Experimentally, ZrSiO4 (I41/amd) has a band gap of 6.5 eV (body-centred tetragonal, approximate). We ran hybrid DFT (HSE06) on ZrSiO4 (I41/amd, tetragonal) and found that its computed band gap is 6.55 eV.
When a two-dimensional crystal of SbInSe2Te (+2% biaxial strain in its plane) is calculated with HSE06@PBE, the electron affinity is 4.94 eV.
When In5P3Sb2 (Cm) (+1.2% biaxial strain in the (001) plane) is calculated with MACE-MPA-0 (machine-learned potential), the volume is 30.3 Å³/atom.
We ran DFT-PBE on Ca3Mn2Ga2 (Pbcm, orthorhombic) and found that its net moment is 0.94 μB/atom.
We ran DFT-PBEsol on VMnP (P4/nmm, tetragonal) (+3% biaxial strain in the (110) plane, other dimensions held) (remark: doubtful) and found that its density of states within about 0.2 eV of the Fermi level is 0.846 states/eV per atom, its spin polarisation near the Fermi level is -28.81 % and its largest spin moment on one atom is 1.664 μB.
We ran vdW-DF-C09 on WHf2SiO8 (Pm, monoclinic) and found that its computed band gap is 0.00 eV.
When ordered PtSSe0.5Te0.5 (Cm, monoclinic) (-2% uniaxial strain along [100]) is calculated with DFT (LDA), the longest distance from Te to its first shell of neighbours is 2.637 Å and the mean transverse strain is 0.429 %.
We ran DFT (LDA) on MgP2O6 (C2/c, monoclinic) and found that its computed smallest direct gap is 5.739 eV.
We ran DFT (LDA) on Pb3SiS8 (R-3m, rhombohedral) and found that its volume is 23.2 Å³/atom.
We ran HSE06@PBE on Zn4Se2STe (Pm) (+1.5% biaxial strain in the (010) plane) and found that its computed band gap is 1.50 eV.
We ran DFT-PBEsol on PtNiAs (P4/nmm, tetragonal) (on the lattice of RhNiAs) and found that its density of states within about 0.2 eV of the Fermi level is 0.607 states/eV per atom.
We ran SCAN on Au3TaS2Te2 (Cmm2, orthorhombic) and found that its hole mass (harmonic mean over directions) is 0.309 m_e.
We ran PET-OMat-S (machine-learned potential) on Ag6GeMoS8 (Pm, monoclinic) (remark: without LO-TO splitting) and found that its top optical phonon is 437 cm-1.
In experiments on P2O3 (P21/m), the volume is 16.60 Å³/atom (diffraction). When P2O3 (P42/mcm, tetragonal) is calculated with DFT (r2SCAN), the volume is 10.8 Å³/atom.
When NaLaRu2O6 (Amm2, orthorhombic) is calculated with MACE-MPA-0 (machine-learned potential), the shear modulus (Hill average) is 57.02 GPa, the Young's modulus (Hill average) is 150.3 GPa, the Poisson's ratio (Hill average) is 0.318, the longitudinal speed of sound in a polycrystal is 5.804 km/s, the transverse speed of sound in a polycrystal is 3.000 km/s and the elastic Debye temperature is 436.1 K.
When Ca2MnNiO6 (P4/mmm, tetragonal) is calculated with RPBE (remark: doubtful: it includes the strain energy of another functional's geometry), the energy of formation is -1.83 eV/atom.
When BaI2 (Pnma) is calculated with HSE06@PBE, the computed band gap is 4.11 eV.
We ran DFT-PBEsol on Ge11Si3 (Cm) and found that its hole mass (harmonic mean over directions) is 0.077 m_e.
When a two-dimensional crystal of In6Se5S (+1% uniaxial strain along a shortest lattice vector) is calculated with PBE+D3(BJ), the computed band gap is 1.48 eV.
When Ca2OBr2 (Cmmm, orthorhombic) is calculated with SevenNet-0 (machine-learned potential), the volume is 23.6 Å³/atom.
We ran PET-OMat-S (machine-learned potential) on NiCoCu2In2 (P-6m2, hexagonal) and found that its lowest optical phonon at the zone centre (negative if imaginary) is -49.09 cm⁻¹.
When CoAgAl2 (P4/mmm, tetragonal) is calculated with SevenNet-l3i5 (machine-learned potential) (remark: without LO-TO splitting), the top optical phonon is 342 cm-1.
When GaP (P63mc, hexagonal) (on the lattice of GaAs) is calculated with DFT (LDA), the lowest optical phonon at the zone centre (negative if imaginary) is 82.84 cm⁻¹.
We ran HSE06@PBE on ZrGeSi4N8 (R3m, rhombohedral) (+2% biaxial strain in the (11-20) plane) and found that its computed band gap is 2.41 eV.